First-principles data

Within PW91, the (11-20) surface of SnSi2 in P3m1 (4.1 Å film, hydrogen-capped) (remark: doubtful: it includes the strain energy of another functional's geometry) is found to have an E$_{surf}$ with the bulk solid and H$_{2}$ molecules as reference states of 0.146 J m⁻². The (10$\bar{1}$0) face of WCu$_{5}$ in P6$_{3}$22, No. 182 (film 11.7 angstroms in thickness) was studied in EAM (force field), where its surface energy γ equals 2.05 J m⁻². Within optB86b-vdW, the (001) face of FeSi-type CoGe (film 9.3 angstroms in thickness) is found to have a workfunction of 4.67 eV. Within DFT (LDA), LiAsSe2 in C2/m (remark: doubtful: it includes the strain energy of another functional's geometry) is found to have a formation enthalpy of -0.56 eV/atom. Within DFT-r2SCAN, ordered Ga$_{0.5}$Al$_{0.5}$As$_{0.25}$Sb$_{0.75}$ in R3m, No. 160 is found to have an atomic volume of 27.5 Å3/atom. Within DFT-PBE, the (001) surface of Pt2Mo-type VNi2 in Immm (11.3 Å film) is found to have a workfunction of 4.91 eV. A neutral Ga vacancy (V$_\text{Ga}$) in PtGa in P2$_{1}$3, No. 198 (32-atom supercell) was studied in DFT-PBE, where its average outward displacement of the defect's nearest neighbors equals 0.024 Å and its maximum host-atom displacement Δr$_{max}$ equals 0.115 Å. Within non-SCC DFTB+LJ (tight binding), a nanosheet of 3R-MoS$_{2}$ in R3m, No. 160 (4 monolayers) is found to have a calculated lowest direct band-gap energy E$_{dir}$ of 2.198 eV. CdSnAs$_{2}$ in R$\bar{3}$m, No. 166 was studied in DFT-PBEsol, where its calculated electronic band gap equals 0.00 eV. Measurements on CdSnAs2 (chalcopyrite, I-42d) find a band gap of 0.26 eV (0 K). A nanosheet of Td-TaIrTe$_{4}$ (thickness 1 layer) was studied in r2SCAN+D3(BJ), where its workfunction equals 4.50 eV. Within DFT-PBEsol, chalcopyrite LiInSe$_{2}$ is found to have an a-axis length of 5.964 Å, a lattice parameter c of 11.66 Å, a mass per unit volume of 4.480 g/cm³, a mean NN distance of 2.551 Å and an average distance between In and its 4 nearest neighbours of 2.589 Å. In experiments on it, a = 5.807, c = 11.81 Å (powder). In experiments on LiInSe2 (orthorhombic, Pna21), the density is 4.47 g/cm³. Within DFT-PBE, the (010) surface of HfZrSi2 in Pmc21 (5.2 Å film) (remark: doubtful: it includes the strain energy of another functional's geometry) is found to have a surface energy γ of 2.29 J m⁻². Within vdW-DF-cx, the (010) face of Ta$_{2}$O$_{5}$ in Cmmm, No. 65 (film 6.6 angstroms in thickness) is found to have a calculated lowest direct band-gap energy E$_{dir}$ of 2.813 eV. As measured, bulk Ta2O5 (Amm2) has a band gap of 4.0 eV (powder, diffuse reflectance). The (010) face of marcasite-type FeP$_{2}$ (film 16.9 angstroms in thickness) was studied in HSEsol (remark: doubtful), where its calculated lowest direct band-gap energy E$_{dir}$ equals 1.348 eV. B$_{3}$Al$_{2}$As$_{5}$ in C2, No. 5 was studied in DFT-PBEsol (remark: doubtful: it includes the strain energy of another functional's geometry), where its formation enthalpy equals -0.05 eV/atom. The (11$\bar{2}$0) face of MgSnSTe in R3m, No. 160 (film 10.1 angstroms in thickness) was studied in DFT (LDA), where its calculated electronic band gap equals 0.56 eV. The (001) surface of Pd in Fm-3m (17.7 Å film) was studied in DFT-PBE, where its surface energy γ equals 1.50 J m⁻². Experiment gives Pd (fcc, Fm-3m) a mean surface energy of 2.1 J/m². ZnSb2O6 in P42/mnm was studied in HSE06@PBE, where its calculated lowest direct band-gap energy E$_{dir}$ equals 2.570 eV. Measurements on it find a band gap of 3.31 eV (single crystal, 295 K, UV-vis absorption edge). Co incorporated on the Ni sublattice (Co$_\text{Ni}$) in PdNi in R$\bar{3}$m, No. 166 (with 25% cobalt) was studied in DFT (LDA), where its electronic DOS in a window of about ±0.4 eV centered on the Fermi energy equals 1.374 states/eV per atom, its spin polarization near E$_{F}$ equals -63.38 %, its total magnetization of the cell equals 5.384 μB and its highest spin magnetic moment among all atomic sites equals 1.974 μB. The (100) face of Ta$_{3}$Ga$_{2}$ in P4/mbm, No. 127 (film 6.9 angstroms in thickness) was studied in DFT-PBEsol, where its workfunction equals 4.39 eV. Within PBE+D3(BJ), Mo$_{3}$VS$_{7}$Se in Cm, No. 8 is found to have an a-axis length of 24.59 Å, a lattice constant b of 3.164 Å and a lattice parameter c of 5.481 Å. Ga incorporated on the Ge sublattice (Ga$_\text{Ge}$) (next to 2 S and 1 Se) in ordered GeS$_{0.5}$Se$_{0.25}$Te$_{0.25}$ in Pm, No. 6 (with 6.25% gallium) was studied in DFT (LDA), where its calculated largest eigenvalue gap in the neighborhood of the Fermi level equals 0.445 eV and its calculated HOMO-LUMO gap equals 0.000 eV. A nanosheet of BiSbSeTe$_{2}$ in P2/m, No. 10 (thickness 1 layer) was studied in PBE+D3(BJ), where its EA equals 4.34 eV. Within rev-vdW-DF2, a nanosheet of GeIn$_{2}$Te$_{4}$ in R$\bar{3}$m, No. 166 (thickness 1 layer) is found to have a workfunction of 5.37 eV. The (001) face of rock-salt ScN (film 6.8 angstroms in thickness) was studied in DFT-PBE, where its ionisation energy equals 3.50 eV. Within DFT-PBE, the (010) face of W$_{2}$Mo in Fmmm, No. 69 (film 9.0 angstroms in thickness) is found to have a mean NN distance of 2.690 Å, a slab thickness between the outermost nuclei of 6.611 Å and a minimum nearest-neighbour distance of 2.681 Å. Within DFT-PBE, ordered GaP$_{0.5}$As$_{0.5}$ in Cm, No. 8 is found to have a formation enthalpy of -0.39 eV/atom. Within DFT-PBE, a thin (001)-oriented layer of LaSe (thickness ≈ 9 Å) is found to have an a-axis length of 4.316 Å, a mean NN distance of 2.967 Å and a thickness t measured between outermost atomic centres of 6.432 Å. CoNi$_{3}$Ge$_{2}$Si$_{2}$ in Pm, No. 6 was studied in DFT-PBE, where its atomic volume equals 12.8 Å3/atom. The (010) face of Al$_{2}$AsN in Cm, No. 8 (film 8.9 angstroms in thickness) was studied in DFT-r2SCAN, where its ionisation energy equals 4.58 eV. ordered MgSn$_{0.5}$Si$_{0.5}$N$_{2}$ in I$\bar{4}$, No. 82 was studied in PET-OMat-S (machine-learned potential), where its B$_{0}$ equals 141 GPa. Neutral antisite Ti on the Mn sublattice (Ti$_\text{Mn}$) (site 2 of 2) in Ti$_{8}$Mn$_{4}$Be$_{3}$Os in Pm$\bar{3}$m, No. 221 (32-atom supercell) was studied in DFT-PBE, where its average outward displacement of the defect's nearest neighbors equals 0.079 Å and its maximum host-atom displacement Δr$_{max}$ equals 0.079 Å.